## Sr₂FeNpO₆ [#14]
r²SCAN+U results
atomic volume: 14 Å³/atom

## Na₂CdGe [#63]
r2SCAN results
atomic volume: 25 Å³/atom

## Nb₅Ni₂Os₁₁ [#65]
r2SCAN results
atomic volume: 15 Å³/atom

## Mn₄Co₂GaSi [#5]
r2SCAN results
atomic volume: 13 Å³/atom

## FeCoPt₂ [#44]
r²SCAN+rVV10 results
atomic volume: 13 Å³/atom

## CuTe₂I [#20]
r²SCAN+D3 results
atomic volume: 33 Å³/atom
experiment: CuTe2I (P21/c): volume = 30.99 Å³/atom (diffraction)

## K2MnOF4 [P4/mmm]
r²SCANh results
atomic volume: 16 Å³/atom

## BaZrB₂S₆ [#148]
r²SCAN+rVV10 results
atomic volume: 24 Å³/atom

## SiF₄ (silicon tetrafluoride) [#217]
rev-vdW-DF2 results
atomic volume: 16 Å³/atom
experiment: volume = 15.83 Å³/atom (diffraction)

## KCr(C₂O₄)₂·2H₂O [#12]
r²SCAN+U+rVV10 results
atomic volume: 11 Å³/atom
experiment: volume = 11.79 Å³/atom (298 K, diffraction)

## In₃GaP₄ [#6]
HSE06 results
atomic volume: 24 Å³/atom

## Cs₂PtAs₂ [#67]
r2SCAN results
atomic volume: 37 Å³/atom

## SrHgCdF₆ [#174]
r²SCAN+rVV10 results
atomic volume: 13 Å³/atom

## MgH₂ (magnesium hydride) [#227]
r2SCAN results
atomic volume: 13 Å³/atom
experiment: MgH2 (P42/mnm): volume = 10.27 Å³/atom (diffraction)

## LiGdW2O8 [I-4]
r²SCAN+U results
atomic volume: 12 Å³/atom

## Zn(OH)₂ (zinc hydroxide) [#36]
r²SCAN+rVV10 results
atomic volume: 8 Å³/atom
experiment: Zn(OH)2 (P212121): volume = 10.69 Å³/atom (diffraction)

## LaNiGa3 [I4mm]
r2SCAN results
atomic volume: 19 Å³/atom

## Ga₂HfSe₄ [#160]
r²SCAN+rVV10 results
atomic volume: 25 Å³/atom

## TlIrO₃ [#148]
rev-vdW-DF2 results
atomic volume: 16 Å³/atom

## Li₄V₃O₈ [#1]
r²SCAN+U results
atomic volume: 9 Å³/atom

## Ba₁₂Ni₂Sn₃ [#139]
r2SCAN results
atomic volume: 42 Å³/atom

## Mn₃(PO₄)₂ (manganese(II) phosphate) [#166]
r²SCAN+U results
atomic volume: 11 Å³/atom
experiment: Mn3(PO4)2 (P21/c): volume = 12.00 Å³/atom (diffraction)

## BiZrF₇ [#4]
r2SCAN results
atomic volume: 16 Å³/atom

## Li₂HgSn [#129]
r2SCAN results
atomic volume: 20 Å³/atom

## Rb7V2I5Br6 [C2/m]
r²SCAN+U results
atomic volume: 42 Å³/atom

## CsFe₂(PO₄)₂ [#26]
r2SCAN results
atomic volume: 19 Å³/atom

## SbBr4Cl [P-1]
r²SCAN+D4 results
atomic volume: 32 Å³/atom

## LaF₃ (lanthanum fluoride) [#194], no spin
r2SCAN results
atomic volume: 14 Å³/atom
experiment: LaF3 (P63/mmc): volume = 13.70 Å³/atom (diffraction)

## Bi₂OSe₂ [#129]
vdW-DF-cx results
atomic volume: 24 Å³/atom

## Mg2NCl [P4/nmm]
r2SCAN results
atomic volume: 16 Å³/atom

## Y₆FeBi₂ [#189]
r²SCAN+rVV10 results
atomic volume: 28 Å³/atom

## kagome iron monostannide [#191]
r2SCAN results
atomic volume: 18 Å³/atom
experiment: volume = 18.15 Å³/atom (diffraction)